SOGGA gives RhVTe [F-43m, No. 216] a density of states within about 0.2 eV of the Fermi level of 1.336 states/eV per atom, a mean Fermi velocity of 1.733 10⁵ m/s, a spin polarisation near the Fermi level of 99.97 %, a shear modulus (Hill average) of 26.90 GPa, a Young's modulus (Hill average) of 75.89 GPa and an elastic constant C11 of 169.5 GPa. r2SCAN predicts that TaZrHfTe6 [P3m1, No. 156] has a density of states within about 0.2 eV of the Fermi level of 0.399 states/eV per atom. r2SCAN predicts that pyrite-type tin(IV) oxide (shear strain of +1.12% between the [110] and [001] directions) has an electron effective mass of 0.17 electron masses. In experiments on unstrained SnO2 (P42/mnm), the electron mass is 0.3 m_e (density-of-states). GW (G0W0@HSE06) predicts that monoclinic TaBiBa2O6 (uniaxial strain ∥ [001]: +0.75%) has an onset of strong absorption (10 per μm) of 4.475 eV, a reflectance at 589 nm of 14.39 %, a refractive index at 589 nm of 2.223, an extinction coefficient at 589 nm of 0.000, a refractive index at 193 nm of 2.802 and an extinction coefficient at 193 nm of 1.280. PET-OMat-S (machine-learned potential) predicts that FeCaSrN2 [C2/m, No. 12] (remark: not the ground state) has a shear modulus (Hill average) of 22.34 GPa, a Young's modulus (Hill average) of 57.69 GPa, a Poisson's ratio (Hill average) of 0.291, a longitudinal speed of sound in a polycrystal of 4.354 km/s, a transverse speed of sound in a polycrystal of 2.363 km/s and an elastic Debye temperature of 302.0 K. HSE06 gives Hf3Pt [Pm-3n] a volume of 19 Å³ per atom. optB88-vdW gives hcp Cd [P63/mmc] (at 1.5 GPa) a density of states within about 0.2 eV of the Fermi level of 0.312 states/eV per atom. PBEsol gives MoSrS4 [I41/amd, No. 141] ((001)-plane biaxial strain: +4.5%) an electron effective mass of 0.58 electron masses. PBEsol+DMFT predicts that In3MnSr [Pm-3m, No. 221] (uniaxial strain ∥ [001]: +1%) has a largest lasting moment of a d shell in the paramagnet of 3.170 μB and a largest instantaneous moment of a d shell of 3.432 μB. r2SCAN predicts that SbTeSe3 [P21/m, No. 11] (pressurized to 6 GPa) has a volume of 25 Å³ per atom. MS0 predicts that AuNa4H3 [Fmmm, No. 69] has a calculated band gap of 1.6 eV. r2SCAN predicts that Ta2Hf3C3N2 [I4/mmm, No. 139] has a density of states within about 0.2 eV of the Fermi level of 0.300 states/eV per atom, a shear modulus (Hill average) of 193.2 GPa, a Young's modulus (Hill average) of 474.2 GPa, an elastic constant C11 of 542.8 GPa, an elastic constant C12 of 215.9 GPa and an elastic constant C13 of 129.7 GPa. mBEEF gives Y4Sb3Se [Pmm2, No. 25] a volume of 29 Å³ per atom. r2SCAN+rVV10 predicts that ZrFeSi [P4/nmm] has a density of states within about 0.2 eV of the Fermi level of 0.454 states/eV per atom. PBEsol gives Al2Ir2FeMnSc2 [P-4m2, No. 115] a volume of 14 Å³ per atom. PET-OMat-S (machine-learned potential) gives In8La2SrBa5 [I4/mmm, No. 139] ((100)-plane biaxial strain: +1%) an energy relative to the unstrained cell of 1.334 meV/atom and a mean in-plane stress, positive in tension of 0.578 GPa. SOGGA11 gives C4H4O2 [P21] (at 0.5 GPa) an electron effective mass of 2.39 electron masses. r2SCAN predicts that GdSn [Pm-3m] has a magnetic moment of 3.8 μB per atom. r2SCAN gives Nb11V [Cmmm] an elastic Debye temperature of 229.4 K. HSE06 gives Cd6Mg2S7Se [P3m1, No. 156] an onset of strong absorption (10 per μm) of 3.760 eV, a reflectance at 589 nm of 16.58 %, a refractive index at 589 nm of 2.374, an extinction coefficient at 589 nm of 0.018, a refractive index at 193 nm of 2.372 and an extinction coefficient at 193 nm of 1.267. r2SCAN predicts that cubic perovskite BaNbO3 [Pm-3m] (at 3 GPa) has a volume of 14 Å³ per atom. Measurements on BaNbO3 (Pm-3m) at ambient pressure find a volume of 13.18 Å³/atom (diffraction). MS-PBEl gives Y5ScNi2Zn4 [C2/m] (+3% biaxial strain in the (001) plane) a calculated band gap of 0.0 eV. WC gives NiPt6Fe [P4/mmm, No. 123] ((001)-plane biaxial strain: +1%) (remark: doubtful) a spin polarisation near the Fermi level of -23.60 %. PBEsol gives Ga3AgFe2 [P4/mmm, No. 123] a magnetic moment of 0.1 μB per atom.